Calculated properties

When AgIn2 (P6_3/mmc, #194) is calculated with optB88-vdW, the volume per atom is 23.9 Å³ per atom. In experiments on AgIn2 (I4/mcm), the volume is 22.17 Å³/atom (diffraction).
We ran r2SCAN on Ta3Co2Cu (P-3m1, #164) and found that its volume per atom is 14.2 Å³ per atom.
When Rb4AuBr3 (Cmmm, #65) is calculated with BEEF-vdW, the volume per atom is 45.4 Å³ per atom.
When TiSiC2 (R3m, #160) (-1% isotropic strain within the (0001) plane) is calculated with HISS, the volume per atom is 11.3 Å³ per atom.
When ZnCdTe2 (Pmc2_1, #26) is calculated with LDA, the volume per atom is 30.4 Å³ per atom.
When VIr2Ni2 (C2/m, #12) is calculated with r2SCAN, the volume per atom is 12.5 Å³ per atom.
When Cd6Se3STe2 (C2, #5) is calculated with Stillinger-Weber (force field), the volume per atom is 29.2 Å³ per atom.
When Y4RuAg3 (P4/mmm, #123) is calculated with r²SCAN-L, the volume per atom is 22.9 Å³ per atom.
When La4Cd3Ga (R-3m) is calculated with r2SCAN, the volume per atom is 29.5 Å³ per atom.
When RbLaO2 (R3m, #160) is calculated with PBEsol, the volume per atom is 19.4 Å³ per atom. When RbLaO2 (R-3m) is measured, the volume is 19.82 Å³/atom (diffraction).
We ran PBEsol on Ta2Si3C5 (P3m1, #156) (-0.75% uniaxial deformation along [0001]) and found that its volume per atom is 11.7 Å³ per atom.
When titanium triselenide (P2_1/m, #11) is calculated with rVV10, the volume per atom is 22.5 Å³ per atom.
We ran r2SCAN on CaMg2P2 (P-3m1) and found that its volume per atom is 21.5 Å³ per atom.
We ran GAM on B6PAs3Sb2 (P3m1) and found that its volume per atom is 14.7 Å³ per atom.
We ran HISS on V2Ir3 (I4/mmm) and found that its volume per atom is 13.8 Å³ per atom.
We ran EAM (force field) on PtAg2Cu4 (I4/mmm) (remark: doubtful: it relaxed to a cell whose proportions differ from the given one's by over 8%) and found that its volume per atom is 15.3 Å³ per atom.
We ran HSE06 on mercury(II) selenide (R3m, #160) and found that its volume per atom is 29.5 Å³ per atom. As measured, HgSe (F-43m) has a volume of 28.07 Å³/atom (diffraction).
We ran SevenNet-l3i5 (machine-learned potential) on MgYPdRh (F-43m, #216) and found that its volume per atom is 18.6 Å³ per atom.
When SnGe3Si6 (Imm2, #44) (-1.5% isotropic strain within the (100) plane) is calculated with HSE06, the volume per atom is 21.6 Å³ per atom.
We ran PBEsol on Sn3Ge4C (P3m1, #156) (at a pressure of 3 GPa) and found that its volume per atom is 22.8 Å³ per atom.
When VNi2Al (Fm-3m) is calculated with PBEsol, the volume per atom is 11.8 Å³ per atom.
We ran PBEsol on In2Al2PSb3 (Pmm2, #25) and found that its volume per atom is 29.2 Å³ per atom.
We ran HSE06 on CaPt2P4 (I4/mmm) and found that its volume per atom is 18.7 Å³ per atom.
We ran WC on Ba2CN2Cl2 (C2/m, #12) and found that its volume per atom is 24.2 Å³ per atom.
We ran PBEsol on HgGeSb2 (R-3m) and found that its volume per atom is 24.7 Å³ per atom.
When RbCrF6 (R-3, #148) is calculated with r²SCAN+rVV10, the volume per atom is 14.2 Å³ per atom.
We ran HSE06 on indium monoarsenide (I4/m, #87) and found that its volume per atom is 23.5 Å³ per atom. In the lab, InAs (F-43m) shows a volume of 27.79 Å³/atom (diffraction).
We ran HSE06 on WC-type vanadium(III) nitride (P-6m2, #187) and found that its volume per atom is 8.3 Å³ per atom. Measurements on VN (Fm-3m) find a volume of 8.79 Å³/atom (diffraction).
We ran r2SCAN on Zr4SnPN2 (P-6m2, #187) and found that its volume per atom is 16.3 Å³ per atom.
When Mg2STe (I-42d) is calculated with r2SCAN, the volume per atom is 27.6 Å³ per atom.
We ran HSE06 on BaSr3CaO5 (Cm) and found that its volume per atom is 17.3 Å³ per atom.
When CaZr2Pd2 (I4/mmm, #139) is calculated with MS1, the volume per atom is 23.2 Å³ per atom.